Simulation summary

With r²SCAN, we obtain for Au_i^0 in Pd2Au3In (space group Fddd) (36-atom simulation cell) a near-Fermi-level density of states (DOS, window half-width ≈ 0.4 eV) of 0.323 states/eV per atom. With r²SCAN, we obtain for H_i^0 in AgCu4Zn8 (space group C2/m) (26-atom simulation cell) a largest displacement magnitude among host-lattice atoms of 0.281 angstrom. Calculations on Zr2TaSi2 (space group P4/mbm) with SevenNet-l3i5 (machine-learned potential) yield an elastic tensor component C44 of 78.11 GPa, a Poisson's ratio (Voigt–Reuss–Hill average) of 0.297, a longitudinal wave speed c_L in a polycrystal of 5.607 km/s, a S-wave velocity of the polycrystalline material of 3.012 km/s and a Debye temperature from elastic constants of 384.0 K. Calculations on TiTaNi2Al4 (space group Pmm2) with SCAN+rVV10 yield a near-Fermi-level density of states (DOS, window half-width ≈ 0.4 eV) of 0.644 states/eV per atom. With r²SCAN, we obtain for the (110) surface of FePdAl2 (space group P4/mmm) (4.1 Å film) a WF of 4.54 eV. With r²SCAN, we obtain for Zn2GeSiN4 (space group Pm) a theoretical largest E_g near the Fermi energy of 1.150 eV and a theoretical E_LUMO − E_HOMO of 1.150 eV. Calculations on CaMgLa4Se3S3 (space group P2/m) with MS-PBEl yield a theoretical E_gap of 0.00 eV. Calculations on Al_Ga^0 (site 1 of 3) in Sc2Ga3Al3N8 (space group Pm) (32-atom cell, μ_i = μ_i(pure element)) with r²SCAN yield an E_f of -1.89 eV. Calculations on a (1 1 0)-oriented Y3Co2Zn surface (space group P4/mmm) (slab thickness = 9.4 Å) with LDA yield a near-Fermi-level density of states (DOS, window half-width ≈ 0.2 eV) of 0.896 states/eV per atom and a largest on-site spin moment of 0.001 μB. Calculations on Nb3TiC2Ge2 (space group P3m1) with HSE06 yield a theoretical E_gap of 0.00 eV. With HSE06+D3(BJ), we obtain for v_S^0 in ordered GaSe0.75S0.25 (space group Pmn2_1) (32-atom cell, μ_i = μ_i(pure element)) (remark: doubtful: it includes the strain energy of another functional's geometry) an E_f of 3.79 eV. Calculations on a (010)-cut slab of MnIr5 (about 11 Å thick, with rhodium in place of the outermost iridium) with PBEsol yield a WF of 5.00 eV. In the lab, SiS2 (Ibam) shows a formation enthalpy of -250.6 kJ/mol (298 K). With HSE06, we obtain for HP2-SiS2 an E_form of -0.72 eV per atom. Measurements on CoSn2 (I4/mcm) find a volume of 18.42 Å³/atom (diffraction). Calculations on CoSn2 (space group I4/mcm) with PET-OMat-S (machine-learned potential) yield a volume of 18.6 Å3/atom. With r²SCAN, we obtain for NbW2Mo5 (space group I4/mmm) a volume of 15.9 Å3/atom. Calculations on Ba2SnPbRh2Ge4 (space group Amm2) with PBEsol yield an E_form of -0.57 eV per atom. Calculations on Sn_Cu in Cu3N (space group Pm-3m) (1/24 substitution) with GAM (remark: doubtful) yield a substitutional energy of 0.57 eV. Calculations on Zr_Mo in MoO3-II (space group P2_1/m) (1/8 substitution) with r2SCAN+rVV10 yield a substitutional energy of 0.29 eV. With AM05, we obtain for N_C in Ti4In2CO (space group P-3m1) (1/4 substitution) a near-Fermi-level density of states (DOS, window half-width ≈ 0.4 eV) of 0.581 states/eV per atom. With PBE0, we obtain for v_Ga^0 (site 1 of 2) in MgGa2Se2Te2 (space group P1) (35-atom simulation cell) a theoretical largest E_g near the Fermi energy of 1.861 eV, a theoretical E_LUMO − E_HOMO of 1.861 eV, a net spin magnetisation per cell of 1 μB and a largest on-site spin moment of 0.327 μB. Calculations on Ge_As (next to 4 Ga) in Ga5Al3N6As2 (space group P3m1) (1/6 substitution) with r²SCAN yield a near-Fermi-level density of states (DOS, window half-width ≈ 0.4 eV) of 0.092 states/eV per atom. Calculations on a neutral Rb vacancy (12-fold site) in Rb5NaO2Te (space group P4/mmm) (36-atom cell) with r²SCAN yield a mean radial shift ⟨Δr⟩ of the defect's first neighbours (negative if inward) of 0.263 angstrom and a largest displacement magnitude among host-lattice atoms of 0.268 angstrom. As measured, InP (F-43m) has a surface energy of 0.86 J/m² (single crystal, (110) face, indentation bend fracture). Calculations on a (0 0 1)-oriented InP surface (space group P4_2/mnm) (slab thickness = 10.4 Å) with Vashishta (force field) yield a surface formation energy of 0.54 J/m2. Calculations on Ru_As^0 in CsRu2As2 (space group I4/mmm) (25-atom cell, μ_i = μ_i(pure element)) with r²SCAN yield an E_f of 4.29 eV. With HSE06, we obtain for the (110) surface of YB6 (space group Pm-3m) (5.8 Å film) a theoretical E_gap of 0.00 eV. Calculations on a (11-20)-oriented Sc4InC2S surface (space group P-6m2) (slab thickness = 5.0 Å) with PBEsol yield a near-Fermi-level density of states (DOS, window half-width ≈ 0.2 eV) of 0.454 states/eV per atom. With PBEsol+DMFT, we obtain for Ba2Co5Ge4 (space group C2/m) a theoretical E_gap of 0.00 eV. Calculations on Yb_Cu^0 in YbCu4Al8 (space group Immm) (26-atom cell, μ_i = μ_i(pure element)) with OFR2 (remark: doubtful: it includes the strain energy of another functional's geometry) yield an E_f of 3.19 eV. With r2SCAN+D3(BJ), we obtain for a (0 0 1)-oriented RbBeF3 surface (space group P2_12_12_1) (slab thickness = 18.8 Å) a valence band maximum below the vacuum level of 7.83 eV. Calculations on v_Y^0 (6-fold site) in Y3Al2 (space group P4/mbm) (30-atom simulation cell) with HSE06 yield a near-Fermi-level density of states (DOS, window half-width ≈ 0.4 eV) of 0.848 states/eV per atom. With SevenNet-l3i5 (machine-learned potential), we obtain for Zr4Ni4LiAg (space group P4/m) a bulk elastic modulus of 122 GPa. With HSE06, we obtain for RbF2 (space group I4/mmm) a near-Fermi-level density of states (DOS, window half-width ≈ 0.4 eV) of 0.833 states/eV per atom.